At the DFT (LDA) level, ordered GaAs0.2Sb0.8 (space group P4/mmm) shows a volume of 21.0 Å³/atom.
When LiAlO2 (P41212) is measured, the volume is 10.52 Å³/atom (diffraction). At the SCAN level, lithium aluminate (space group P3m1) shows a volume of 10.0 Å³/atom.
According to revPBE, a sheet of GeO has an ionization energy of 5.51 eV.
According to DFT-PBEsol, SrZn2 (space group Cmmm) has a density of 5.015 g/cm³, a mean distance to the nearest neighbour of 2.826 Å, a lattice constant a of 4.490 Å, a lattice constant b of 7.741 Å, a lattice constant c of 4.161 Å and a mean distance from the Sr site to its 16 nearest neighbours of 3.569 Å.
As measured, SiO2 (P42/mnm) has an optical gap of 8.75 eV (single crystal, 290 K, optical absorption threshold). According to SCAN, stishovite (SiO2) (space group P42/mnm) has a calculated band gap of 6.33 eV.
At the PET-OMAD-S (machine-learned potential) level, Au2In3Sn (space group R3m) (uniaxial strain ∥ [1-100]: +1.5%) shows an energy relative to the unstrained cell of 0.529 meV/atom and a uniaxial stress, positive in tension of 0.485 GPa.
At the DFT-PBE level, a freestanding sheet of ordered Mg0.5Cd0.5Cl2 (lattice fixed to that of MgZnCl4) shows an ionization energy of 7.72 eV.
At the mBJ level, CdAlGaS4 (space group I-4) (-2% biaxial strain in the (110) plane) shows a calculated smallest direct gap of 3.632 eV.
At the DFT-PBE level, hafnium diboride (space group P6/mmm) (lattice fixed to that of TaB2) shows a lowest optical phonon at the zone centre (negative if imaginary) of 497.9 cm⁻¹.
According to optB88-vdW, ordered W0.75Mo0.25Se2 (space group Cmcm) (remark: doubtful: it includes the strain energy of another functional's geometry) has a formation energy of -0.50 eV/atom.
At the PET-OMat-S (machine-learned potential) level, ordered Ga0.5In0.5As0.5Sb0.5 (space group Pmm2) (uniaxial ε_[010] = +2%, ε_⊥ = 0) (remark: without LO-TO splitting) shows a highest zone-center phonon frequency of 206 cm-1.
According to DFT-r2SCAN, Al3GaAs4 (space group P-43m) (+4.5% biaxial strain in the (111) plane) has a mean electron effective mass of 0.15 m_e.
At the DFT-r2SCAN level, In6PAs5 (space group Cm) (-3% biaxial strain in the (100) plane) shows a lattice constant a of 19.23 Å, a lattice constant b of 4.170 Å, a lattice constant c of 8.341 Å, a density of 5.568 g/cm³, a mean distance to the nearest neighbour of 2.593 Å and a shortest distance from As to its first shell of neighbours of 2.608 Å.
According to DFT-PBEsol, BiLaO3 (space group R3c) (at 5 GPa) has a lattice constant a of 6.208 Å, a lattice constant c of 13.95 Å, a density of 8.474 g/cm³, a mean distance to the nearest neighbour of 2.260 Å and a mean distance from the La site to its 6 nearest neighbours of 2.406 Å.
According to DFT-PBE, CoNiGe2 (space group Pmc2_1) (+1.5% isotropic strain within the (100) plane) has a longest distance from Co to its first shell of neighbours of 2.889 Å and a strain normal to the (100) plane of -2.433 %.
At the DFT (LDA) level, Hf2Pb3C3Sn2 (space group R3m) (at 4 GPa) shows a volume of 19.6 Å³/atom.
At the DFT-PBE level, Cr2Fe2C (space group P4/mmm) (-2% uniaxial strain along [001]) (remark: doubtful) shows a lattice constant a of 3.692 Å, a lattice constant c of 3.758 Å, a density of 7.380 g/cm³, a mean distance to the nearest neighbour of 2.006 Å, a shortest distance from Cr to its first shell of neighbours of 1.879 Å and a longest distance from Cr to its first shell of neighbours of 2.634 Å.
According to DFT-r2SCAN, Sc5AlN6 (space group C2/m) (remark: doubtful: it includes the strain energy of another functional's geometry) has a formation energy of -2.03 eV/atom.
According to PET-MAD-S 1.6 (machine-learned potential), TaWMoN3 (space group R3) (+0.75% biaxial strain in the (0001) plane) has a volume of 10.4 Å³/atom.
Measurements on Sn3N4 (γ, spinel, Fd-3m) find a Vickers hardness of 11 GPa. According to DFT-PBE, β-tin nitride (remark: doubtful) has an elastic constant C44 of 36.45 GPa, a Poisson's ratio (Hill average) of 0.339, a Vickers hardness (empirical estimate) of 5.597 GPa, a longitudinal speed of sound in a polycrystal of 5.199 km/s, a transverse speed of sound in a polycrystal of 2.569 km/s and an elastic Debye temperature of 331.3 K.
According to DFT-PBE, B2 AlRu (space group Pm-3m) has a density of states within about 0.2 eV of the Fermi level of 0.786 states/eV per atom and a mean Fermi velocity of 5.606 10⁵ m/s.
At the DFT-PBE level, Nb2C (space group P-3m1) (-1% biaxial strain in the (0001) plane) shows a density of states within about 0.2 eV of the Fermi level of 0.458 states/eV per atom, an energy relative to the unstrained cell of 4.148 meV/atom and a mean in-plane stress, positive in tension of -4.889 GPa.
At the DFT-PBEsol level, B20 CoGe (space group P213) (at 8 GPa) (remark: without LO-TO splitting) shows a highest zone-center phonon frequency of 318 cm-1.
As measured, WN (phase not stated) has a Young's modulus of 390 GPa (single crystal). At the DFT-r2SCAN level, WC-type tungsten mononitride shows a density of states within about 0.2 eV of the Fermi level of 0.492 states/eV per atom, a mean Fermi velocity of 7.316 10⁵ m/s, a shear modulus (Hill average) of 181.5 GPa, a Young's modulus (Hill average) of 473.2 GPa, an elastic constant C11 of 689.8 GPa and an elastic constant C12 of 194.3 GPa.
According to DFT-PBE, Cd2Mn2PAs (space group P4mm) has a density of 6.857 g/cm³, a mean distance to the nearest neighbour of 2.537 Å, a lattice constant a of 4.141 Å, a lattice constant c of 6.223 Å and a mean distance from the Cd site to its 13 nearest neighbours of 3.139 Å.
According to DFT-PBE, PtRuNi2Si4 (space group Pm) (remark: doubtful: it includes the strain energy of another functional's geometry) has a formation energy of -0.57 eV/atom.
At the SCAN level, Sr2CuSbO6 (space group Fm-3m) shows a density of states within about 0.2 eV of the Fermi level of 0.175 states/eV per atom, a spin polarisation near the Fermi level of -59.67 % and a largest spin moment on one atom of 1.037 μB.
At the DFT-PBEsol level, CaNi2P2 (space group I4/mmm) (uniaxial strain ∥ [001]: +3.6%) shows a mean transverse strain of -0.962 %.
According to DFT-PBE, low-temperature lithium arsenate (+1.5% biaxial strain parallel to (001), zero out-of-plane strain) has a mean distance to the nearest neighbour of 1.826 Å, a shortest distance from Li to its first shell of neighbours of 1.975 Å and a longest distance from Li to its first shell of neighbours of 2.066 Å.
At the DFT (LDA) level, Mn2Fe3Co3 (space group Pmm2) shows a density of states within about 0.2 eV of the Fermi level of 1.320 states/eV per atom, a spin polarisation near the Fermi level of 11.77 % and a largest spin moment on one atom of 0.887 μB.
According to DFT-PBE, In4SbBi3 (space group P4mm) has a density of 8.183 g/cm³ and a mean distance to the nearest neighbour of 3.135 Å.
Experiment gives SrTiO3 (Pm-3m) an electron mass of 1.5 mₑ (a cyclotron mass, at a low temperature, by quantum oscillations, on electron-doped single crystals). According to TASK, tausonite (strontium titanate) has a mean electron effective mass of 0.64 m_e.